Computed values

PET-OMat-S (machine-learned potential) run on ZnSnS2 (space group R-3m) finished: energy of formation = -0.4 eV per atom
LDA run on BiP (space group R3m) finished: lowest optical phonon at the zone centre (negative if imaginary) = 118.8 cm⁻¹
PBE run on CoSc2SnO6 (space group P-6m2) finished: net moment = 0.3 μB per atom
MACE-MPA-0 (machine-learned potential) run on Cu2SnBi (space group P-6m2) (remark: without LO-TO splitting) finished: top optical phonon = 185 cm⁻¹
PBEsol run on α-quartz-type CO2, under an applied pressure of 5 GPa finished: volume = 7 Å³ per atom [expt.: CO2 (Pa-3) at ambient pressure: volume 14.82 Å³/atom (150 K, diffraction)]
PBE run on Cd2AlNbS6 (space group R3), (11-20) in-plane biaxial strain of +1.5%, no out-of-plane cell relaxation finished: calculated band gap = 1.0 eV
PBEsol run on ordered ZnS0.5Se0.5 (space group P3m1), biaxially strained by -4.5% in the (0001) plane finished: hole mass (harmonic mean over directions) = 0.353 m_e, energy relative to the unstrained cell = 41.03 meV/atom, mean in-plane stress, positive in tension = -7.214 GPa
r²SCAN run on cementite-type Pd3P finished: volume = 15 Å³ per atom [expt.: volume 14.35 Å³/atom (diffraction)]